DFT results

GeBi2Te4 in No. 160 was studied in r²SCAN+rVV10, where its mean atomic volume equals 32.6 Å³/atom. Experiment gives GeBi2Te4 (R-3m) a volume of 29.61 Å³/atom (diffraction). Within PBEsol, Nb2Cr2CN in P21/m is found to have a mean atomic volume of 11.1 Å³/atom. Within LAK, HfZrN2 in Pmma is found to have a near-Fermi-level density of states (DOS, window half-width ≈ 0.4 eV) of 0.240 states/eV per atom. A (10-10) slab of InSc2N3 (indium scandium nitride) (about 11 Å thick ({211} on the underlying cubic axes)) was studied in PBE, where its unit cell dimension a equals 3.250 Å, its unit-cell parameter b equals 7.857 Å, its nearest-neighbor distance averaged over all atoms equals 2.135 Å and its separation of the outermost nuclei along the surface normal equals 10.16 Å. Within PBE+D3(BJ), a bromine-on-selenium substitution (site 3 of 3) in ordered Mo0.5W0.5S0.5Se1.5 in No. 156 (1 in 12) (remark: doubtful) is found to have a total spin magnetic moment of the cell of 0.095 μB and a maximum atom-resolved spin moment of 0.026 μB. a monoclinic gallium sesquisulfide(010) slab (12.8 Å film) was studied in PBE (remark: doubtful: it includes the strain energy of another functional's geometry), where its surface energy γ equals 0.48 J/m^2. a WOS(100) slab in No. 65 (6.9 Å film) was studied in PET-MAD-S 1.6 (machine-learned potential), where its surface energy γ equals 0.55 J/m^2. Within PBE, HfTiCN in No. 123 is found to have a lowest zone-center optical phonon frequency (negative if imaginary) of 214.0 cm⁻¹. The (001) facet of Ti3Sn intermetallic in No. 63 (9.4 Å film) was studied in PBEsol, where its near-Fermi-level density of states (DOS, window half-width ≈ 0.2 eV) equals 1.375 states/eV per atom. a Ge2SiN4(010) slab in No. 11 (7.6 Å film) was studied in PBEsol, where its surface energy γ equals 2.37 J/m^2. Within PBEsol, Ga3Al3P2As3Sb in No. 8 is found to have a m_h* (harmonic average over directions) of 0.217 m_e and a Ga6P2As3Sb–Al6P2As3Sb mixing energy (Cm endmembers as reference) of -1.319 meV per atom. Within WC, the (111) surface of β-MgPd3 in Pm-3m (9.0 Å film) is found to have a computed energy band gap of 0.00 eV.